{"compound": "YGe3", "space_group": "Pm-3m", "method": "HSE06", "remark": "doubtful", "average Fermi velocity [10⁵ m/s]": 7.716}
{"compound": "VSi2", "space_group": "Fddd", "system": "-1.5% biaxial strain in the (100) plane", "method": "HSE06", "frequency of the lowest Γ-point optical mode (negative values denote imaginary frequencies) [1/cm]": 213.6}
{"compound": "Na₂PtBr₆ (disodium hexabromoplatinate)", "space_group": "R3̄, rhombohedral", "method": "HSE06+D3(BJ)", "formation energy [eV/atom]": -1.17, "experimental value": "Na2PtBr6 (phase not stated): formation enthalpy = -221.8 kcal/mol (298 K)"}
{"compound": "Mg2FeH6", "space_group": "Fm-3m", "system": "at 10 GPa", "method": "B3LYP", "calculated smallest valence-to-conduction band gap at the same k-point [eV]": 4.685}
{"compound": "BaSrSn2N4", "space_group": "I-4", "system": "+1% uniaxial strain along [110]", "method": "PBEsol", "frequency of the lowest Γ-point optical mode (negative values denote imaginary frequencies) [1/cm]": 105.3}
{"compound": "Hf₂GaN", "space_group": "P6₃/mmc, hexagonal", "system": "under uniaxial strain of +1.5% in the [11̄00] direction, other dimensions fixed", "method": "PBEsol", "remark": "without LO-TO splitting", "top zone-centre optical mode [1/cm]": 546}
{"compound": "SrSiO₃ (strontium metasilicate)", "space_group": "Pm3̄m, cubic", "method": "HSE06", "formation energy [eV/atom]": -2.82, "experimental value": "SrSiO3 (C2/c): formation enthalpy = -1633 kJ/mol (298 K, Kubaschewski's thermochemical tables)"}
{"compound": "Tl₂PtBr₅Cl", "space_group": "I4mm, tetragonal", "method": "r²SCAN", "formation energy [eV/atom]": -0.86}
{"compound": "Ba₂CN₂I₂", "space_group": "C2/m, monoclinic", "method": "GLLB-SC", "hole effective mass m_h* harmonically averaged over directions [m₀]": 1.354}
{"compound": "Cu2CoIrS4", "space_group": "Pm", "method": "r²SCAN", "remark": "doubtful", "m_e* [m₀]": 0.53}
{"compound": "HfZr₄Au", "space_group": "P4/mmm, tetragonal", "method": "PET-OMAD-S (machine-learned potential)", "G_VRH [GPa]": 22.20, "aggregate Young's modulus Y (VRH) [GPa]": 61.90, "single-crystal elastic constant C11 [GPa]": 130.8, "single-crystal elastic constant C12 [GPa]": 63.64, "single-crystal elastic constant C13 [GPa]": 96.33, "single-crystal elastic constant C33 [GPa]": 106.6}
{"compound": "Ca2SnO4", "space_group": "Pbam", "system": "at 12 GPa", "method": "r²SCAN", "ε_s": 9.8}
{"compound": "CdIn₂Se₂Te₂", "space_group": "C2, monoclinic", "method": "PBEsol", "formation energy [eV/atom]": -0.42}
{"compound": "cubic antiperovskite Ca3GeO", "space_group": "Pm-3m", "system": "-0.75% uniaxial strain along [001]", "method": "HSE06", "calculated bandgap energy [eV]": 0.43, "experimental value": "unstrained Ca3GeO (Imma): band gap = 0.8 eV (powder, diffuse reflectance)"}
{"compound": "La₂Rh₄ZnGe₃", "space_group": "P4̄m2, tetragonal", "method": "TPSS", "remark": "doubtful: it includes the strain energy of another functional's geometry", "formation energy [eV/atom]": -0.82}
{"compound": "Ga₃Al₂AsSb₄", "space_group": "Imm2, orthorhombic", "method": "PBEsol", "formation energy [eV/atom]": -0.15}